{"compound": "NiAl5", "space_group": "R-3c", "method": "r2SCAN meta-GGA", "computed band gap [eV]": 0.00}
{"compound": "NbNiSi2", "space_group": "I-4m2", "method": "DFT (PBE)", "density [g/cm³]": 6.338, "mean distance to the nearest neighbour [Å]": 2.516, "lattice constant a [Å]": 3.559, "lattice constant c [Å]": 8.597, "mean distance from the Si site to its 12 nearest neighbours [Å]": 2.699}
{"compound": "PbHgTe2", "space_group": "P3m1", "method": "r2SCAN+D3(BJ)", "mean distance to the nearest neighbour [Å]": 2.893, "lattice constant a [Å]": 4.582, "lattice constant c [Å]": 16.86, "mean distance from the Te site to its 3 nearest neighbours [Å]": 2.893}
{"compound": "Ta2NbVC2", "space_group": "P3m1", "method": "PET-OMat-S (machine-learned potential)", "volume [Å³/atom]": 13.3}
{"compound": "rhombohedral antimony", "method": "DFT (PBE)", "remark": "doubtful", "density of states within about 0.2 eV of the Fermi level [states/eV per atom]": 0.058}
{"compound": "MgGe2O5", "space_group": "P-1", "method": "DFT (PBEsol)", "volume [Å³/atom]": 10.2}
{"compound": "indium monosulfide", "system": "nanosheet, -1.2% uniaxial strain along a shortest lattice vector", "method": "DFT (PBEsol)", "mean electron mass [m_e]": 0.24}
{"compound": "SiO2", "space_group": "Cc", "method": "non-SCC DFTB (tight binding)", "volume [Å³/atom]": 14.3, "expt.": "volume = 14.74 Å³/atom (diffraction)"}
{"compound": "Mn6AgAlC2", "space_group": "P4/mmm", "method": "DFT (PBEsol)", "net moment [μB/atom]": 1.08}
{"compound": "Co2AgCu", "space_group": "R3m", "system": "-1% biaxial strain in the (0001) plane", "method": "SevenNet-0 (machine-learned potential)", "volume [Å³/atom]": 12.8}
{"compound": "Ca5CdO6", "space_group": "Cm", "system": "-0.75% uniaxial strain along [100]", "method": "DFT (PBEsol)", "computed smallest direct gap [eV]": 2.436}
{"compound": "ordered Zr0.4Ti0.6N", "space_group": "C2/m", "method": "DFT (PBEsol)", "energy of formation [eV/atom]": -1.91}